formula  symmetry  case  method  volume [Å³/atom]  expt.
CSi2O6  C2  -  LDA  10.1  -
4H-Ge  P63/mmc  +2.4% biaxial strain in the (0001) plane  Tersoff (force field)  23.5  unstrained Ge (Fd-3m): volume 22.63 Å³/atom (diffraction)
SnGeSi2O8  C2  uniaxial [100] strain of -0.8%  rigid-ion Morse (force field)  19.3  -
Fe5Ni  Cmmm  under 7.5 GPa  EAM (force field)  11.2  -
NbW2Ta  P2/m  under biaxial strain of -2.4% in the (001) plane  PBE  16.7  -
MgZn7S6Se2  P3m1  -1.5% biaxial strain in the (0001) plane  PET-OMat-S (machine-learned potential)  20.9  -
C15 NbCr2  Fd-3m  under biaxial strain of +1.2% in the (001) plane  PET-OMAD-S (machine-learned potential)  13.6  unstrained NbCr2 (Fd-3m): volume 14.13 Å³/atom (diffraction)
Ag3Au  P4/mmm  -  PBEsol  16.7  -
CrTiNbN3  P3m1  -  PBEsol  9.4  -
Ga2Al3Sb5  I-4m2  at 6 GPa  CHGNet 0.3.0 (machine-learned potential)  27.1  -
KBaSnNbO6  F-43m  -  r2SCAN  13.5  -
Ruddlesden–Popper Ba3Zr2O7  -  -  PBE  16.4  -
CeLaZn4  Imm2  under biaxial strain of +0.75% in the (001) plane  MACE-MPA-0 (machine-learned potential)  22.1  -
KBiHf2O6  P4/mmm  -  r2SCAN  13.7  -
La-4310  I4/mmm  -  MACE-MPA-0 (machine-learned potential)  12.4  La4Ni3O10 (Cmce): volume 12.16 Å³/atom (diffraction)
YbGePCl  R3m  -  rev-vdW-DF2  23.9  -
SbBr4  Cmmm  -  PBE+D3(BJ)  31.9  -
HfSnO4  Cmmm  +1.6% biaxial strain in the (001) plane  PBE  13.0  -
Si5Ge2Sn3  Cm  +2% biaxial strain in the (001) plane  LDA  24.0  -
CuAu-ordered GaInSb2  P-4m2  under 4 GPa  MACE-MPA-0 (machine-learned potential)  30.5  -
A15 Ta3Si  -  -  PW91  16.8  -
PbHg5S3Se3  Cm  -  LDA  27.2  -
TcO2  P42/mnm  -  PBEsol  10.4  -
TiCu2Al  P4/mmm  -  PBE  14.1  TiCu2Al (Fm-3m): volume 13.66 Å³/atom (diffraction)